{"formula": "NiAs-type PtSn", "sg": "P63/mmc", "case": "-3.6% biaxial strain in the (0001) plane", "xc": "r2SCAN meta-GGA", "electrical resistivity at 300 K [μΩ·cm]": 9.6}
{"formula": "clausthalite (PbSe)", "case": "biaxially strained by +2.25% in the (001) plane", "experimental value": "unstrained PbSe (Fm-3m): volume 28.45 Å³/atom (120 K, diffraction)", "xc": "WC", "atomic volume [Å3/atom]": 29.5}
{"formula": "ordered Ga0.5Al0.5P", "sg": "P-4m2", "xc": "DFT (PBEsol)", "direction-averaged hole mass mh (harmonic mean) [m_0]": 0.270}
{"formula": "Al2Sn", "sg": "Fm-3m", "xc": "r2SCAN meta-GGA", "E_f [eV atom⁻¹]": 0.38}
{"formula": "GaSb", "case": "biaxially strained by -1% in the (110) plane", "xc": "PET-MAD-S 1.6 (machine-learned potential)", "E_strained − E_unstrained [meV per atom]": 1.863, "mean biaxial stress (tension positive) [GPa]": -1.058}
{"formula": "TiTaRuAl", "sg": "P4mm", "xc": "DFT (PBEsol)", "minimum optical phonon frequency ω_min at the Γ point (imaginary modes negative) [cm⁻¹]": 126.5}
{"formula": "InAuPdSn", "sg": "P3m1", "xc": "DFT (PBEsol)", "lattice parameter a [Å]": 4.194, "c-axis length [Å]": 5.460, "D_calc [g/cm3]": 10.72, "mean nearest-neighbour distance [Å]": 2.732}
{"formula": "shandite Ni3Sn2S2", "experimental value": "volume 16.25 Å³/atom (diffraction)", "xc": "r2SCAN meta-GGA", "atomic volume [Å3/atom]": 16.3}
{"formula": "ordered In0.5Al0.5N", "sg": "P3m1", "case": "biaxially strained by +1.6% in the (0001) plane", "experimental value": "In0.5Al0.5N (alloy, wurtzite, P63mc): optical gap 2.56 eV (film, sputtered on sapphire, degenerate n-type 10^20-10^21 cm-3, Burstein-Moss shifted)", "xc": "HSE06@PBE", "calculated band gap Eg [eV]": 2.06}
{"formula": "Sc2GaAlN4", "sg": "R3m", "xc": "DFT (PBEsol)", "atomic volume [Å3/atom]": 10.0}
{"formula": "NbSiC2", "sg": "P3m1", "xc": "DFT-LDA", "calculated band gap Eg [eV]": 0.00}
{"formula": "TiN", "experimental value": "plasma energy 7 eV", "xc": "r2SCAN meta-GGA", "electronic density of states near the Fermi level (within about 0.2 eV) [states/eV per atom]": 0.409, "Fermi-surface average of vF [10⁵ m/s]": 7.266, "orientationally averaged unscreened plasma frequency [eV]": 7.864, "orientation-averaged ρλ product [10⁻¹⁶ Ω m²]": 5.997}
{"formula": "rock-salt LuS", "sg": "Fm-3m", "case": "biaxially strained by -0.75% in the (001) plane", "xc": "PET-OMat-S (machine-learned potential)", "E_strained − E_unstrained [meV per atom]": 1.791, "mean biaxial stress (tension positive) [GPa]": -2.025}
{"formula": "InI", "sg": "Cmcm", "xc": "HSE06@PBE", "calculated direct band gap [eV]": 1.807}
{"formula": "zinc-blende CdSe", "case": "under 4 GPa", "experimental value": "CdSe (sphalerite, F-43m) at ambient pressure: band gap 1.7 eV (300 K, direct)", "xc": "GW (G₀W₀@PBE)", "calculated direct band gap [eV]": 1.453}
{"formula": "RhRu", "sg": "P3m1", "case": "constrained to the RhCu lattice", "xc": "DFT (PBEsol)", "mean nearest-neighbour distance [Å]": 2.577, "average Ru-site bond length (12 nearest neighbors) [Å]": 2.604}
{"formula": "GaBP2", "sg": "P3m1", "case": "under 3 GPa", "xc": "DFT (PBEsol)", "remark": "without LO-TO splitting", "highest-frequency Γ mode without LO–TO splitting [cm⁻¹]": 723}
{"formula": "GaBAsSb", "sg": "R3m", "case": "biaxially strained by +0.8% in the (0001) plane", "xc": "MACE-MPA-0 (machine-learned potential)", "atomic volume [Å3/atom]": 21.2}
{"formula": "anatase (TiO2)", "experimental value": "TiO2 (phase not stated): shear modulus 112 GPa (298 K, isotropic average from single-crystal elastic constants), Young's modulus 285 GPa (ceramic)", "xc": "DFT (PBEsol)", "isotropic shear modulus μ (Hill approximation) [GPa]": 58.04, "modulus of elasticity (Hill average) [GPa]": 158.1, "c11 [GPa]": 356.8, "c12 [GPa]": 155.7, "c13 [GPa]": 149.4}
{"formula": "CaZn2N2", "sg": "P-3m1", "experimental value": "a = 3.464, c = 6.01 Å (powder X-ray diffraction)", "xc": "DFT (PBEsol)", "D_calc [g/cm3]": 5.478, "mean nearest-neighbour distance [Å]": 2.154, "lattice parameter a [Å]": 3.423, "c-axis length [Å]": 5.940, "average N-site bond length (4 nearest neighbors) [Å]": 2.113}
{"formula": "half-Heusler LiZnP", "xc": "DFT-LDA", "E_f [eV atom⁻¹]": -0.58}
{"formula": "Rb3KI4", "sg": "Pm-3m", "xc": "PET-OMAD-S (machine-learned potential)", "isotropic shear modulus μ (Hill approximation) [GPa]": 4.93, "modulus of elasticity (Hill average) [GPa]": 12.80, "highest phonon frequency at q = 0 for the cell used in the calculation [cm⁻¹]": 77.91, "mixing energy relative to KI and RbI in the Fm-3m structure [meV per atom]": 3.845, "VRH Poisson's ratio": 0.297, "polycrystalline longitudinal sound velocity [km s⁻¹]": 2.203}
{"formula": "Zr2HfC3", "sg": "I4/mmm", "xc": "PET-OMAD-S (machine-learned potential)", "isotropic shear modulus μ (Hill approximation) [GPa]": 145.8, "modulus of elasticity (Hill average) [GPa]": 360.4, "c11 [GPa]": 416.6, "c12 [GPa]": 175.6, "c13 [GPa]": 90.49, "c33 [GPa]": 498.3}
{"formula": "PbCl2", "sg": "Fm-3m", "xc": "optB88-vdW", "average electron effective mass [m_0]": 0.49}